First-principles data

formula  space group  case  theory  remark  result  observed
Cd4 Pb1 S4 Se1  I-4m2, #119  -  PBE+D3  -  hole eff. mass (directional harmonic avg.) 1.474 m_e  -
1T-SnSe2  -  (0001)-plane biaxial strain: +2%, cell clamped out of plane  vdW-DF  -  energy difference ΔE with respect to the unstrained lattice 7.365 meV atom⁻¹; mean in-plane stress σ_∥ (positive = tensile) 1.829 GPa  -
NiAs-type NiS  -  strained +2.4% in shear between [11-20] and [1-100]  PBE  -  mean nearest-neighbour (NN) spacing 2.359 Å; shortest bond length from S to its first coordination sphere 2.359 Å; longest center-to-vertex distance in the S coordination polyhedron 2.397 Å  -
In1 P1  -  +0.5% equibiaxial strain in (001)  PBE  -  mean atomic volume 26.6 Å³/atom  unstrained In1 P1 (F-43m): volume 25.27 Å³/atom (diffraction)
In1 O3 Sc1  R-3, #148  -  r2SCAN  -  computed energy gap 3.86 eV  -
O9 Sn1 Sr3 Ti2  P4/mmm, #123  under uniaxial strain of -2.4% in the [001] direction  PBE  -  computed energy gap 1.87 eV  -
C2 Ta1 W1  P3m1, #156  under uniaxial strain of -1.2% in the [1-100] direction  PBE  -  unit cell dimension a 3.282 Å; cell parameter along the c axis 5.745 Å; D_calc 11.97 g/cm³; mean nearest-neighbour (NN) spacing 2.039 Å; shortest bond length from C to its first coordination sphere 2.007 Å; longest center-to-vertex distance in the C coordination polyhedron 2.088 Å  -
Fe2 Mn1  P-3m1, #164  +1.5% equibiaxial strain in (0001)  LDA  -  N(E) within ~0.2 eV of E_F 1.428 states/eV per atom; average v_F 2.540 10⁵ m/s; spin polarization around the Fermi energy 44.91 %; maximum atom-resolved spin moment 2.013 μ_B  -
Cu2 O6 Ti1 W1  R3, #146  pressurized to 6 GPa  PW91  -  computed smallest valence-to-conduction band gap at the same k-point 1.041 eV  -
Ga4 S1 Se2 Te1  P3m1, #156  -  SevenNet-l3i5+D3(BJ) (machine-learned potential)  -  c44 5.34 GPa; Poisson's ratio (Hill) 0.331  -
YLuTa2O8  C2  -2.4% biaxial strain in the (001) plane  PBE  -  mean atomic volume 12.1 Å³/atom  -
IrNiSi4  R-3m  at 2.5 GPa  r2SCAN  -  computed energy gap 0.00 eV  -
Ba1 Hf2 O6 Pb1  P4/mmm, #123  -1% equibiaxial strain in (001)  LDA  -  mean atomic volume 13.4 Å³/atom  -
Cd1 Te3 Zn2  P3m1, #156  -  PBE  -  D_calc 5.505 g/cm³; mean nearest-neighbour (NN) spacing 2.698 Å; unit cell dimension a 4.457 Å; cell parameter along the c axis 10.97 Å; average distance from the Te site to its 4 nearest neighbors 2.736 Å  -
H2 Li2 O1 Se1  Pm, #6  -  PBE0@PBE  -  computed energy gap 3.76 eV  -
Bi1 S6 Sb3  -  two-dimensional (2D) nanosheet  r²SCAN+rVV10  -  CBM depth below vacuum 5.07 eV  -
Sr2HfTiO6  Amm2  +3% biaxial strain in the (001) plane, other dimensions held  PBEsol  -  energy difference ΔE with respect to the unstrained lattice 25.93 meV atom⁻¹; mean in-plane stress σ_∥ (positive = tensile) 9.892 GPa  -
O5 W1 Zr1  Pm, #6  -3% equibiaxial strain in (100)  PBEsol  -  mean in-plane stress σ_∥ (positive = tensile) -6.708 GPa  -
Al7 Ni1 Pt2 Ru4  P4mm, #99  -  LDA  -  N(E) within ~0.4 eV of E_F 0.450 states/eV per atom  -
CoNiSn  P3m1  -  r2SCAN  -  N(E) within ~0.2 eV of E_F 0.546 states/eV per atom; spin polarization around the Fermi energy -30.70 %; maximum atom-resolved spin moment 1.363 μ_B  -
Li2InAlTe4  I-4  -  PET-MAD-S 1.6 (machine-learned potential)  -  c44 18.61 GPa; Poisson's ratio (Hill) 0.294; polycrystalline P-wave velocity 3.147 km s⁻¹; polycrystalline shear wave velocity 1.698 km s⁻¹; Debye temperature derived from elastic moduli 178.6 K  -
2H-AlP  -  -  PBE  -  mean atomic volume 20.9 Å³/atom  -
Ge1 O8 Si3  C2, #5  -  PET-OMat-S (machine-learned potential)  -  mean atomic volume 15.3 Å³/atom  -
Pb3Mg3S2Se4  P4mm  -  PBEsol  doubtful: it includes the strain energy of another functional's geometry  E_form -0.84 eV atom⁻¹  -